First-principles data

body-centered cubic W; DFT (PBE); elastic constant C44 143.8 GPa; Poisson's ratio (Hill average) 0.290; longitudinal speed of sound in a polycrystal 5.165 km/s; transverse speed of sound in a polycrystal 2.809 km/s; elastic Debye temperature 369.1 K [experiment: C44 = 151 GPa (bcc, single crystal, 298 K), Poisson's ratio = 0.28 (polycrystal, 295 K), longitudinal speed of sound = 5174 m/s (bcc, 298 K), transverse speed of sound = 2870 m/s (bcc), Debye temperature = 400 K (low-temperature value)]